Formula & Space group & Case & Functional & Remark & Result & experiment \\
\hline
Sc6Zn2CO & Fm-3m & - & HSEsol & - & theoretical band gap 0.00 eV & - \\
B3 BeSe & - & - & LDA & - & theoretical band gap 2.40 eV & band gap 4.3 eV (adamantine, 300 K) \\
BaSr3Ga4Si4 & P-6m2, no. 187 & - & PBEsol & - & volume 23.9 Å³/atom & - \\
delafossite RhPdO2 & - & -1% [11-20] uniaxial strain & OFR2 & - & density of states within about 0.2 eV of the Fermi level 0.157 states/eV per atom; mean Fermi velocity 5.567 10⁵ m/s; energy relative to the unstrained cell 0.499 meV/atom; uniaxial stress, positive in tension -1.385 GPa & - \\
cubic perovskite BaMoO3 & Pm-3m, no. 221 & - & r²SCAN-L & - & density of states within about 0.2 eV of the Fermi level 0.407 states/eV per atom & - \\
Sb2Se2Te & R-3m, no. 166 & at 1.5 GPa & PET-OMAD-S+D3(BJ) (machine-learned potential) & - & volume 25.6 Å³/atom & Sb2Se2Te (R3m) at ambient pressure: volume 28.79 Å³/atom (diffraction) \\
TaPdAl & I4mm & - & HSE03 & - & density of states within about 0.2 eV of the Fermi level 0.314 states/eV per atom; mean Fermi velocity 5.097 10⁵ m/s & - \\
Cr2In & I4/mmm, no. 139 & - & LDA & - & volume 13.7 Å³/atom & - \\
PtTe2 & P-3m1 & -0.8% biaxial strain in the (0001) plane & SevenNet-0 (machine-learned potential) & - & energy relative to the unstrained cell 0.705 meV/atom; mean in-plane stress, positive in tension -0.528 GPa & - \\
Cs2AlH5 & P4/mmm, no. 123 & - & PBEsol & without LO-TO splitting & highest zone-center phonon frequency 1468 cm-1 & - \\
Zr4Cr & R-3m, no. 166 & - & MACE-MPA-0 (machine-learned potential) & - & elastic constant C44 26.13 GPa; Poisson's ratio (Hill average) 0.367; longitudinal speed of sound in a polycrystal 4.359 km/s; transverse speed of sound in a polycrystal 1.999 km/s; elastic Debye temperature 244.0 K & - \\
InSnAs & F-43m, no. 216 & - & RPA@r²SCAN & - & formation energy 0.27 eV/atom & - \\
MnPtO3 & R-3, no. 148 & - & CHGNet 0.3.0 (machine-learned potential) & - & shear modulus (Hill average) 31.96 GPa; Young's modulus (Hill average) 87.59 GPa; Poisson's ratio (Hill average) 0.370; longitudinal speed of sound in a polycrystal 4.325 km/s; transverse speed of sound in a polycrystal 1.964 km/s; elastic Debye temperature 288.4 K & - \\
Na2Cu2ZrTe4 & C2/m & - & SevenNet-0 (machine-learned potential) & - & shear modulus (Hill average) 5.36 GPa; Young's modulus (Hill average) 15.25 GPa; Poisson's ratio (Hill average) 0.422; longitudinal speed of sound in a polycrystal 2.706 km/s; transverse speed of sound in a polycrystal 0.991 km/s; elastic Debye temperature 112.8 K & - \\
KMgCuSe2 & P2/c, no. 13 & at 2 GPa & LDA & - & theoretical smallest direct gap 1.808 eV & - \\
Zr2Mo2C3 & R-3m, no. 166 & - & PBEsol+DMFT & - & largest lasting moment of a d shell in the paramagnet 0.081 μB; largest instantaneous moment of a d shell 1.755 μB; mass enhancement of the quasiparticles 1.062 & - \\
Cs2CuPbF6 & Fm-3m & - & PBEsol+DMFT & - & largest lasting moment of a d shell in the paramagnet 0.961 μB; largest instantaneous moment of a d shell 0.982 μB & - \\
PbBr2 & P3m1, no. 156 & - & r²SCAN+rVV10 & - & volume 35.1 Å³/atom & PbBr2 (Pnma): volume 30.32 Å³/atom (diffraction) \\
TiNiCuAl & F-43m, no. 216 & (001) in-plane biaxial strain of -1% & HSE06 & - & density of states within about 0.2 eV of the Fermi level 0.326 states/eV per atom; mean Fermi velocity 4.284 10⁵ m/s; energy relative to the unstrained cell 1.359 meV/atom; mean in-plane stress, positive in tension -1.666 GPa & - \\
ZrSe & P63mc, no. 186 & - & PBEsol & - & density 6.147 g/cm³; mean distance to the nearest neighbour 2.609 Å; lattice constant a 3.503 Å; lattice constant c 8.653 Å; shortest distance from Zr to another atom 2.609 Å & - \\
MgZnS2 & Pna21 & +1% biaxial strain in the (001) plane & PBEsol & - & volume 21.1 Å³/atom & - \\
Zr2RuSi2 & Immm, no. 71 & - & PBEsol & - & density of states within about 0.2 eV of the Fermi level 0.568 states/eV per atom & - \\
Cu3P & P6322, no. 182 & - & r2SCAN & - & volume 13.9 Å³/atom & Cu3P (P63cm): volume 12.61 Å³/atom (diffraction) \\
LiThNTe & R-3m, no. 166 & - & r²SCAN+D4 & - & lowest optical phonon at the zone centre (negative if imaginary) 68.51 cm⁻¹; mean electronic relative permittivity 6.872; long-wavelength refractive index (mean over directions) 2.622 & - \\
LiBa4CuC2O10 & I-42m, no. 121 & +0.75% [100] uniaxial strain & HSE06 & - & volume 14.2 Å³/atom & - \\
SnGe & R-3m, no. 166 & (0001) in-plane biaxial strain of -1% & PBEsol & - & density of states within about 0.2 eV of the Fermi level 0.183 states/eV per atom; mean Fermi velocity 5.670 10⁵ m/s; energy relative to the unstrained cell 1.895 meV/atom; mean in-plane stress, positive in tension -0.975 GPa & - \\
Al2P2Se5S & Cm, no. 8 & - & MN15 & - & theoretical band gap 2.92 eV & - \\
CdMgSSe & P3m1 & - & AK13 & - & theoretical smallest direct gap 2.827 eV & - \\
full-Heusler HfCo2Sn & - & - & MACE-MPA-0 (machine-learned potential) & - & formation energy -0.39 eV/atom & - \\
hexagonal BaBr2 & P-62m, no. 189 & - & r²SCAN+D3(BJ)-ATM & - & static dielectric constant 10.8 & - \\
AlN & R3m & at 5 GPa & r2SCAN & - & change in volume -2.226 % & - \\
antiperovskite Gd3AlC & - & (001)-plane biaxial strain: -3.6%, cell clamped out of plane & r2SCAN & - & net magnetic moment 4.25 μB/atom & - \\